Calculated properties

[PET-OMAD-S (machine-learned potential)] TiMoTe4, sheet: mean 2D Young's modulus = 45.37 N/m
[hybrid DFT (HSE06)] Ba2ZrTiO6 in Fm-3m: calculated E_g^dir = 3.706 eV
[DFT-PBEsol] Mg2AgZn in Fm-3m, at 8 GPa: softest optical mode frequency at q = 0 (negative if unstable) = 114.3 1/cm
[hybrid DFT (HSE06)] ZnWO4, sheet: calculated E_g^dir = 5.264 eV
[PBE+D3(BJ)] hexagonal Ga2SeTe in P-6m2, (0001) biaxial strain, ε = -1%: strain along the (0001) plane normal = 0.579 %
[MACE-MPA-0 (machine-learned potential)] WSSe, sheet, +0.75% biaxial strain in its plane: softest optical mode frequency at q = 0 (negative if unstable) = 175.1 1/cm
[hybrid DFT (HSE06)] orthorhombic Cd2O4Ti in Pbam: calculated E_g^dir = 2.929 eV
[MACE-MPA-0 (machine-learned potential)] rhombohedral CN4Ti3V2 in R-3m: volume = 9.4 A^3/atom
[DFT-PBE] C15 Co2Zr, AFM, alternating (001) planes: net magnetic moment μ = 0.00 μ_B/atom
[MACE-MPA-0 (machine-learned potential)] rutile O2Sn in P42/mnm, (001) biaxial strain, ε = +3% (remark: without LO-TO splitting): highest phonon wavenumber at q = 0 (without LO–TO splitting) = 660 1/cm; vs measured: unstrained O2Sn (rutile, P42/mnm): highest zone-centre phonon 779.5 cm⁻¹ (powder, 80 K, Raman spectroscopy)
[PBE+D3(BJ)] hexagonal AlBN2 in P-6m2: mean electronic dielectric constant ε_∞ = 4.445
[PET-OMAD-S (machine-learned potential)] In2Ga2P3As in Pmm2, -2% uniaxial strain along [100]: volume = 23.1 A^3/atom
[DFT-PBE] trigonal AsIn4PSb2 in P3m1, (0001) biaxial strain, ε = -1.5%: energy difference ΔE with respect to the unstrained lattice = 4.302 meV per atom, average in-plane stress (tensile positive) = -1.453 GPa
[DFT-PBE] AsBiS3, nanosheet, lattice parameters set to BiSbS3 values: calculated E_g^dir = 0.950 eV
[DFT-PBEsol] Cs2PdI6 in I4/mmm, +0.5% biaxial strain in the (001) plane: calculated E_g^dir = 0.587 eV
[DFT-PBE] NiIn2 in I4/mcm: lattice parameter a = 6.458 Å, lattice constant c = 5.508 Å, ρ = 8.337 g/cm3, mean nearest-neighbor separation = 2.754 Å